Computed values

With HSE12s, we obtain for a (010)-oriented calcium metaniobate surface (#12) (3.8 Å thick layer) a computed smallest direct gap of 5.146 eV.
With GGA-PBEsol, we obtain for CsClF (I4/mmm) a computed smallest direct gap of 3.228 eV.
Calculations on a (100)-oriented In₄GaP₂As₃ surface (#5) (9.3 Å thick layer) with HISS yield a computed smallest direct gap of 1.776 eV.
Calculations on ordered Cd₀.₂₅Zn₀.₇₅S (#160) with HSE yield a computed smallest direct gap of 2.680 eV. Experimentally, Cd0.25Zn0.75S (alloy, P63mc) has a band gap of 3.2 eV (film, optical absorption).
Calculations on a (110)-oriented film of RbScO₂ (roughly 10 angstroms thick, using the ordered phase's crystallographic axes) with HSE yield a computed smallest direct gap of 3.949 eV.
Calculations on a (100)-oriented CdSnWO₆ surface (#102) (9.7 Å thick layer) with HSE yield a computed smallest direct gap of 3.888 eV.
With HISS+SOC, we obtain for the (11-20) surface of BaTiF6 (R-3m) (14.8 Å film) a computed smallest direct gap of 7.835 eV.
Calculations on a (11-20)-oriented CaZnPH surface (#166) (9.9 Å thick layer) with HSE12 yield a computed smallest direct gap of 2.184 eV.
Calculations on Al₃PAs₂ (#5) with r2SCAN+rVV10 yield a computed smallest direct gap of 1.756 eV.
Calculations on LiMgBN₂ (#119) with HSEsol yield a computed smallest direct gap of 4.545 eV.
Calculations on a (100)-oriented Pb₄SnSSe₄ surface (#87) (14.3 Å thick layer) with N12-SX yield a computed smallest direct gap of 0.911 eV.
Calculations on a (010)-oriented LaBiO₃ surface (#14) (9.5 Å thick layer) with HISS+SOC yield a computed smallest direct gap of 3.882 eV.
With GGA-PBEsol, we obtain for a (11-20)-oriented NaBeP surface (#187) (14.6 Å thick layer) a computed smallest direct gap of 1.034 eV.
With HISS, we obtain for a (010)-oriented CuSnSbSe₃ surface (#11) (10.0 Å thick layer) a computed smallest direct gap of 1.108 eV.
With HISS, we obtain for a two-dimensional crystal of PbSnS₂ (#14) (1 ML) a computed smallest direct gap of 2.592 eV.
Calculations on the (100) surface of ThNCl (P4/nmm) (12.1 Å film) with r²SCAN yield a computed smallest direct gap of 3.412 eV.
Calculations on Y₂S₂Se (#71) with HSE yield a computed smallest direct gap of 3.174 eV.
Calculations on a two-dimensional crystal of sodium hexachloropalladate (#148) (1 ML) with HSE06+D3 yield a computed smallest direct gap of 3.225 eV.
Calculations on a two-dimensional crystal of cobalt trichloride (#12) (1 ML) with HISS yield a computed smallest direct gap of 4.161 eV and a hole eff. mass (directional harmonic avg.) of 0.941 m₀.
With HSE, we obtain for a (100)-oriented Li₅CuO₄ surface (#2) (9.9 Å thick layer) a computed smallest direct gap of 2.885 eV.
Calculations on a (100)-oriented AgCd₂GaSe₄ surface (#121) (15.0 Å thick layer) with HISS yield a computed smallest direct gap of 2.067 eV. Experimentally, bulk AgCd2GaSe4 (Pmn21) has a band gap of 1.7 eV (293 K, optical absorption edge).
Calculations on the (001) surface of K2TlBr3 (Immm) (7.0 Å film) with HSE yield a computed smallest direct gap of 4.308 eV.
Calculations on a (010)-oriented Ca₆S₅ surface (#12) (17.9 Å thick layer) with HSE yield a computed smallest direct gap of 1.138 eV.
Calculations on a (010)-oriented AgHg₂InS₄ surface (#8) (6.2 Å thick layer) with HSE yield a computed smallest direct gap of 2.326 eV.
With sX-LDA, we obtain for the (100) surface of In3Al2P3As2 (Imm2) (6.1 Å film) a computed smallest direct gap of 1.049 eV.
Calculations on SrCaHgAs2 (Cmc21) with HSE yield a computed smallest direct gap of 0.742 eV.
With HSE, we obtain for a (010)-oriented Cd₄HgSeTe₄ surface (#8) (9.1 Å thick layer) a computed smallest direct gap of 1.897 eV.
Calculations on a two-dimensional crystal of ordered GeSe₀.₅Te₀.₅ (#11) (1 ML) with HSE yield a computed smallest direct gap of 0.987 eV.
With HSE, we obtain for a (110)-oriented InAlBP₃ surface (#31) (10.5 Å thick layer) a computed smallest direct gap of 1.198 eV.
Calculations on a (100)-oriented InGaAl₂P₄ surface (#121) (11.1 Å thick layer) with HSE12 yield a computed smallest direct gap of 2.234 eV.
Calculations on a (11-20)-oriented CsClF₆ surface (#148) (7.9 Å thick layer) with HSEsol yield a computed smallest direct gap of 4.509 eV.
With HISS+SOC, we obtain for a (110)-oriented ordered InSe₀.₅S₀.₅ surface (#31) (7.6 Å thick layer) a computed smallest direct gap of 1.669 eV.